| Formula | Space group | Case | Functional | Result | experiment |
|---|---|---|---|---|---|
| NbMoS4 | R3m | 1 + 1 superlattice | r2SCAN+D3(BJ) | calculated band gap 0.00 eV | - |
| AgPdBaSb2 | P4/nmm | - | r²SCAN | density of states within about 0.4 eV of the Fermi level 0.344 states/eV per atom | - |
| CrMnV | Cmme | 2/2 SL | r²SCAN | energy of formation 0.10 eV/atom | - |
| MoNi | Pmma | - | SevenNet-0 (machine-learned potential) | energy of formation -0.07 eV/atom | - |
| HfTiFe4Al2 | P4/mmm | 1 + 1 superlattice | GGA-PBEsol | density 8.341 g/cm³; mean distance to the nearest neighbour 2.518 Å; lattice constant a 4.137 Å; lattice constant c 5.859 Å; mean distance from Ti to its 8 nearest neighbours 2.501 Å; mean distance from Hf to its 8 nearest neighbours 2.569 Å | - |
| ScMg2N | R-3m | - | r²SCAN | energy of formation -0.38 eV/atom | - |
| lautite (CuAsS) | Pnma | - | SG4 | volume 18.8 Å³/atom | volume 19.37 Å³/atom (diffraction) |
| ZnMnSr2O2S2 | P3m1 | - | r²SCAN | net moment 0.62 μB/atom | - |